Calculated properties

rock-salt ScS in Fm-3m by SCAN -> density of states within about 0.2 eV of the Fermi energy 0.513 states/eV per atom, avg. Fermi velocity vF 7.530 10⁵ m/s
ordered Sc0.5Ga0.5N in P3m1, +3% biaxial strain in the (11-20) plane by GW (G₀W₀@PBE) -> calculated lowest direct band-gap energy E_dir 2.675 eV
ordered NaTa0.5Nb0.5O3 in R3, +1.5% biaxial strain in the (0001) plane, other dimensions held by PBE (remark: doubtful: the k-points may have missed a band edge, or a crossing of bands) -> me* 3.05 m₀
Li16Nb2N8O in R-3, +1.6% biaxial strain in the (0001) plane, other dimensions held by HSE06@PBE -> calculated E_gap 4.50 eV
Ta6PtAl in Pm-3 by MACE-MPA-0 (machine-learned potential) -> bulk modulus K 200 GPa
ordered InTe0.5S0.5 in Fmmm, +0.8% uniaxial strain along [001] by r2SCAN -> maximum first-shell bond length around sulfur 2.506 Å, average Poisson strain -0.164 %
WSSe in P-6m2, -2.4% biaxial strain in the (0001) plane by GFN1-xTB (tight binding) (remark: without LO-TO splitting) -> highest Γ-point phonon frequency 459 1/cm [experiment: WSSe (P3m1): highest zone-centre phonon 422 cm⁻¹ (film, 1 layer, 10 K, Raman)]
GeSi4C in P3m1, +2% biaxial strain in the (0001) plane, other dimensions held by PBEsol -> mean nearest-neighbour distance 2.158 Å, smallest first-neighbour distance of silicon 1.909 Å, maximum first-shell bond length around silicon 2.400 Å
WVGeSi3 in Cm by r2SCAN -> ΔHf -0.25 eV per atom
In3GaSe3S in P3m1 by HSEsol -> calculated E_gap 1.23 eV
Mg5Cd2O7 in C2/m, -1% biaxial strain in the (001) plane by HSE06 -> calculated lowest direct band-gap energy E_dir 4.145 eV
ordered W0.5Mo0.5Se1.25Te0.75 in P3m1, -2% uniaxial strain along [11-20] by rev-vdW-DF2 -> total energy per atom referenced to zero strain 4.644 meV/atom, uniaxial stress (tension positive) -3.357 GPa